HISS+SOC predicts that AuTiHf (space group P4/nmm, #129) has a volume of 18.4 Å³ per atom.

r2SCAN meta-GGA predicts that In$_2$CuPd (space group P$\bar{3}$m1, #164) has a calculated band gap of 0.00 eV.

HSE06 hybrid DFT gives CuWTi (space group I4mm, #107) (in the unit cell of TiWAl) a calculated band gap of 0.00 eV.

AM05 gives AuRb$_5$I$_4$ (space group I4/mmm, #139) (+1% equibiaxial strain in (001)) an energy relative to the unstrained cell of 0.618 meV/atom and a mean in-plane stress, positive in tension of 0.208 GPa.

HSE06 hybrid DFT predicts that In4SbAs3 (space group Pm-3m) has a bulk modulus of 66 GPa.

r2SCAN meta-GGA predicts that Ga$_2$MgSe$_3$Te (space group P1, #1) has a lattice constant a of 5.836 Å, a lattice constant b of 5.946 Å, a lattice constant c of 6.823 Å, a density of 4.578 g/cm³, a mean distance to the nearest neighbour of 2.476 Å and a mean distance from Se to its 3 nearest neighbours of 2.485 Å.

DFT (PBEsol) gives ZrCaP$_2$O$_8$ (space group C2/m, #12) (in the unit cell of SrZrP$_2$O$_8$) (remark: without LO-TO splitting) a highest zone-center phonon frequency of 1164 cm⁻¹.

LC-ωPBE+SOC gives Mg$_4$RbSb$_3$ (space group P4/mmm, #123) a calculated band gap of 4.98 eV.

MS0 gives V$_3$HfN$_4$ (space group Pmm2, #25) (remark: doubtful: it includes the strain energy of another functional's geometry) a formation energy of -1.21 eV per atom.

r2SCAN+rVV10 predicts that Pt4Se3S (space group I-42m) has a mean electron effective mass of 0.75 electron masses.

M06-SX gives GaRuSr$_2$ (space group R3m, #160) (-0.75% equibiaxial strain in (0001)) a density of states within about 0.2 eV of the Fermi level of 0.720 states/eV per atom and a mean Fermi velocity of 4.169 10⁵ m/s.

DFT-LDA predicts that GaIn$_2$Fe$_6$Ti$_3$ (space group Immm, #71) has a density of states within about 0.4 eV of the Fermi level of 1.016 states/eV per atom, a spin polarisation near the Fermi level of -43.52 % and a largest spin moment on one atom of 0.549 μB.

BLYP gives MgPbC$_2$O$_6$ (space group R$\bar{3}$, #148) (remark: without LO-TO splitting) a highest zone-center phonon frequency of 1346 cm⁻¹.

Experiment gives GaAgS2 (chalcopyrite, I-42d) a band gap of 2.68 eV. rSCAN predicts that GaAgS$_2$ (space group Cc, #9) has a calculated band gap of 1.52 eV.

rSCAN predicts that Al$_2$BeTe$_3$Se (space group P1, #1) has a calculated band gap of 2.05 eV.

Experimentally, Nb2MgO6 (Pbcn) has an optical gap of 4.2 eV (single crystal, 15 K, optical absorption edge). MS0 predicts that Nb$_2$MgO$_6$ (space group C2/m, #12) has a calculated smallest direct gap of 4.478 eV.